DFT results

| compound | symmetry | case | theory | result | measured |
|---|---|---|---|---|---|
| InGaAl2Se6 | R3 | - | GGA-PBEsol | lattice constant a 6.541 Å; lattice constant c 17.61 Å; density 5.439 g/cm³; mean distance to the nearest neighbour 2.544 Å; shortest distance from Al to its first shell of neighbours 2.527 Å; longest distance from Al to its first shell of neighbours 2.620 Å | - |
| Ga2Al3As5 | C2 | - | GGA-PBEsol | lattice constant a 12.68 Å; lattice constant b 5.669 Å; lattice constant c 8.963 Å; density 4.338 g/cm³; mean distance to the nearest neighbour 2.454 Å; β of the conventional cell 135.0 ° | - |
| monoclinic SrBiO3 | - | (001) biaxial strain, ε = +4.5% | r²SCAN | lattice constant a 6.226 Å; lattice constant b 6.416 Å; lattice constant c 10.41 Å; density 6.934 g/cm³; mean distance to the nearest neighbour 2.258 Å; shortest distance from Bi to its first shell of neighbours 2.109 Å | SrBiO3 (P21/c): a = 5.948 Å (diffraction refinement in P21/n, on the paper's own axes) |
| orthorhombic Ta2Nb2AsP3 | Pmm2 | -2.4% [100] uniaxial strain | r²SCAN | lattice constant a 3.269 Å; lattice constant b 3.396 Å; lattice constant c 11.59 Å; density 9.231 g/cm³; mean distance to the nearest neighbour 2.534 Å; shortest distance from Ta to its first shell of neighbours 2.520 Å | - |
| orthorhombic W2MoO9 | Cmmm | (001) biaxial strain, ε = +1.5% | GGA-PBE | lattice constant a 7.571 Å; lattice constant b 13.09 Å; lattice constant c 3.823 Å; density 5.329 g/cm³; mean distance to the nearest neighbour 1.925 Å; shortest distance from Mo to its first shell of neighbours 1.911 Å | - |
| trigonal In2Al4N5Sb | P3m1 | - | rev-vdW-DF2 | lattice constant a 3.206 Å; lattice constant c 19.67 Å; density 5.021 g/cm³; mean distance to the nearest neighbour 2.030 Å; shortest distance from Sb to its first shell of neighbours 2.763 Å; longest distance from Sb to its first shell of neighbours 2.763 Å | - |
| CdZn3Se4 | Pmm2 | +1.2% biaxial strain in the (100) plane | GGA-PBE | lattice constant a 4.087 Å; lattice constant b 8.386 Å; lattice constant c 5.931 Å; density 5.101 g/cm³; mean distance to the nearest neighbour 2.523 Å; shortest distance from Zn to its first shell of neighbours 2.499 Å | - |
| cubic CoCuAl | F-43m | - | GGA-PBEsol | lattice constant a 5.465 Å; density 6.082 g/cm³; mean distance to the nearest neighbour 2.367 Å | - |
| Pt3PdGe2Si2 | Pm | -0.75% biaxial strain in the (010) plane | r²SCAN | lattice constant a 5.632 Å; lattice constant b 3.659 Å; lattice constant c 6.066 Å; density 11.87 g/cm³; mean distance to the nearest neighbour 2.441 Å; shortest distance from Pt to its first shell of neighbours 2.391 Å | - |
| monoclinic InAl3NAs3 | Cm | - | GGA-PBEsol | lattice constant a 7.779 Å; lattice constant b 7.719 Å; lattice constant c 6.560 Å; density 4.489 g/cm³; mean distance to the nearest neighbour 2.164 Å; β of the conventional cell 125.3 ° | - |
| rhombohedral GeSb2S4 | R3m | +0.5% [0001] uniaxial strain | r²SCAN+rVV10 | lattice constant a 3.833 Å; lattice constant c 38.59 Å; density 4.509 g/cm³; mean distance to the nearest neighbour 2.640 Å; shortest distance from Sb to its first shell of neighbours 2.642 Å; longest distance from Sb to its first shell of neighbours 2.897 Å | - |
| orthorhombic AuAg2Sn3 | Fmm2 | -3% [100] uniaxial strain | GGA-PBEsol | lattice constant a 5.378 Å; lattice constant b 9.693 Å; density 10.14 g/cm³; mean distance to the nearest neighbour 2.819 Å; shortest distance from Au to its first shell of neighbours 2.869 Å; longest distance from Au to its first shell of neighbours 2.927 Å | - |
| tetragonal MnFe3 | P4/mmm | - | GGA-PBEsol | lattice constant a 2.766 Å; lattice constant c 5.617 Å; density 8.600 g/cm³; mean distance to the nearest neighbour 2.405 Å | - |
| hexagonal TiSe | P63/mmc | (0001) biaxial strain, ε = +2.4% | GGA-PBEsol | lattice constant a 3.438 Å; lattice constant c 6.635 Å; density 6.202 g/cm³; mean distance to the nearest neighbour 2.587 Å; shortest distance from Ti to its first shell of neighbours 2.587 Å; longest distance from Ti to its first shell of neighbours 2.587 Å | unstrained TiSe (NiAs type, P63/mmc): a = 3.572, c = 6.205 Å |
| half-Heusler YPtSb | - | - | GGA-PBEsol | lattice constant a 6.530 Å; density 9.679 g/cm³; mean distance to the nearest neighbour 2.828 Å; shortest distance from Sb to its first shell of neighbours 2.828 Å; longest distance from Sb to its first shell of neighbours 2.828 Å | a = 6.538 Å (polycrystal, powder X-ray diffraction at room temperature) |
| B20 FeSi | - | - | GGA-PBEsol | lattice constant a 4.403 Å; density 6.529 g/cm³; mean distance to the nearest neighbour 2.257 Å; shortest distance from Fe to another atom 2.257 Å | a = 4.484 Å (cubic B20, 300 K, powder x-ray diffraction), density = 6.17 g/cm³ |
| MoGeSi | Pnma | +2.4% biaxial strain in the (001) plane | GGA-PBEsol | lattice constant a 6.348 Å; lattice constant b 3.445 Å; lattice constant c 8.396 Å; density 7.114 g/cm³; mean distance to the nearest neighbour 2.552 Å; longest distance from Ge to its first shell of neighbours 3.022 Å | - |
| wurtzite CdTe | P63mc | - | GGA-PBEsol | lattice constant a 4.585 Å; lattice constant c 7.520 Å; density 5.822 g/cm³; mean distance to the nearest neighbour 2.811 Å | a = 4.57, c = 7.47 Å (wurtzite, 298 K), density = 5.9 g/cm³ (wurtzite, 300 K) |
| orthorhombic ZrPbSi2O8 | Pmmm | under 2.5 GPa | GGA-PBE | lattice constant a 3.008 Å; lattice constant b 6.550 Å; lattice constant c 6.686 Å; density 6.084 g/cm³; mean distance to the nearest neighbour 1.906 Å; shortest distance from Pb to its first shell of neighbours 2.043 Å | - |
| Ni5AuSn2 | Amm2 | -3% uniaxial strain along [010] | GGA-PBEsol | lattice constant a 4.348 Å; lattice constant b 5.317 Å; lattice constant c 9.215 Å; density 11.35 g/cm³; mean distance to the nearest neighbour 2.572 Å; shortest distance from Ni to its first shell of neighbours 2.560 Å | - |
| hexagonal TiO2 | P6422 | (0001) biaxial strain, ε = -3% | GGA-PBEsol | lattice constant a 5.537 Å; lattice constant c 6.513 Å; density 2.300 g/cm³; mean distance to the nearest neighbour 1.801 Å; shortest distance from O to its first shell of neighbours 1.801 Å; longest distance from O to its first shell of neighbours 1.801 Å | unstrained TiO2 (tetragonal): density = 4.25 g/cm³ (theoretical (fully dense)) |
| Ag2ClBr | Amm2 | - | GGA-PBEsol | lattice constant a 3.828 Å; lattice constant b 3.751 Å; lattice constant c 11.79 Å; density 6.497 g/cm³; mean distance to the nearest neighbour 2.742 Å | - |
| trigonal ordered Hg0.5Zn0.5S | P3m1 | (0001) biaxial strain, ε = +0.8% | LDA | lattice constant a 3.942 Å; lattice constant c 25.91 Å; density 6.288 g/cm³; mean distance to the nearest neighbour 2.368 Å; shortest distance from Hg to its first shell of neighbours 2.478 Å; longest distance from Hg to its first shell of neighbours 2.503 Å | - |
| monoclinic YScSi2O7 | C2 | (001) biaxial strain, ε = -1% | GGA-PBE | lattice constant a 6.683 Å; lattice constant b 8.688 Å; lattice constant c 4.779 Å; density 3.690 g/cm³; mean distance to the nearest neighbour 1.737 Å; shortest distance from Sc to its first shell of neighbours 2.112 Å | - |
| trigonal Ga6AsN5 | P31m | (0001) biaxial strain, ε = +2.4% | GGA-PBEsol | lattice constant a 5.880 Å; lattice constant c 5.331 Å; density 5.861 g/cm³; mean distance to the nearest neighbour 2.010 Å; shortest distance from Ga to its first shell of neighbours 1.956 Å; longest distance from Ga to its first shell of neighbours 2.093 Å | - |
| triclinic Ti2SiGeN4O2 | P1 | (001) biaxial strain, ε = +0.5% | GGA-PBEsol | lattice constant a 5.190 Å; lattice constant b 5.696 Å; lattice constant c 5.671 Å; density 3.175 g/cm³; mean distance to the nearest neighbour 1.757 Å; shortest distance from Si to its first shell of neighbours 1.650 Å | - |
| MnP-type NiSi | Pnma | - | GGA-PBE | lattice constant a 5.186 Å; lattice constant b 3.356 Å; lattice constant c 5.619 Å; density 5.894 g/cm³; mean distance to the nearest neighbour 2.287 Å; shortest distance from Si to its first shell of neighbours 2.287 Å | a = 5.173, b = 3.338, c = 5.605 Å (diffraction, on the paper's own axes), density = 5.97 g/cm³ (orthorhombic, calculated from X-ray lattice constants) |
| tetragonal Zn3SeTe2 | I-4m2 | -1.2% [001] uniaxial strain | GGA-PBEsol | lattice constant a 4.217 Å; lattice constant c 17.48 Å; density 5.666 g/cm³; mean distance to the nearest neighbour 2.544 Å; shortest distance from Zn to its first shell of neighbours 2.483 Å; longest distance from Zn to its first shell of neighbours 2.605 Å | - |
| SnSi2CGe2 | Imm2 | -2.4% biaxial strain in the (010) plane | GGA-PBE | lattice constant a 3.744 Å; lattice constant b 11.44 Å; lattice constant c 5.289 Å; density 4.868 g/cm³; mean distance to the nearest neighbour 2.108 Å; shortest distance from C to its first shell of neighbours 1.886 Å | - |
| InGa3Se4 | P3m1 | - | PBE+D3(BJ) | lattice constant a 3.829 Å; lattice constant c 16.18 Å; density 5.170 g/cm³; mean distance to the nearest neighbour 2.514 Å | - |
| orthorhombic Sr2HfTiO6 | Amm2 | (001) biaxial strain, ε = -1% | GGA-PBE | lattice constant a 7.921 Å; lattice constant b 5.708 Å; lattice constant c 5.864 Å; density 6.234 g/cm³; mean distance to the nearest neighbour 2.080 Å; shortest distance from Hf to its first shell of neighbours 2.021 Å | - |
| monoclinic IrCo2Pt | C2/m | (001) biaxial strain, ε = +2% | GGA-PBEsol | lattice constant a 8.716 Å; lattice constant b 2.699 Å; lattice constant c 4.550 Å; density 15.99 g/cm³; mean distance to the nearest neighbour 2.580 Å; shortest distance from Pt to its first shell of neighbours 2.645 Å | - |